DFT results

[r²SCAN] MgRu2B2 (space group No. 127): volume per atom = 10.6 A^3/atom
[HSE] In3P2Sb (space group Cm): volume per atom = 28.6 A^3/atom
[r²SCAN] ordered Al0.75In0.25P0.25As0.75 (space group No. 8): volume per atom = 18.8 A^3/atom
[HSE] Ca3Mg2Cu2P4 (space group No. 164): volume per atom = 19.8 A^3/atom
[r²SCAN] KTlBr2 (space group No. 123): volume per atom = 36.7 A^3/atom
[r²SCAN] Ti6N (space group Cmmm): volume per atom = 15.1 A^3/atom
[r²SCAN+rVV10] HfCuSiP (space group No. 129): volume per atom = 14.8 A^3/atom
[revTPSS] HfFeIrAl (space group No. 216): volume per atom = 14.3 A^3/atom
[SCAN] La2Cu (space group No. 164): volume per atom = 30.2 A^3/atom
[r²SCAN] fluorite CdF2 (space group Fm-3m): volume per atom = 13.0 A^3/atom; vs experimental value: volume = 13.03 Å³/atom (diffraction)
[r²SCAN] ordered NbAs0.25P0.75 (space group No. 5), under biaxial strain of +1.5% in the (001) plane: volume per atom = 16.8 A^3/atom
[r²SCAN] TaZr2W3C3 (space group No. 156): volume per atom = 13.9 A^3/atom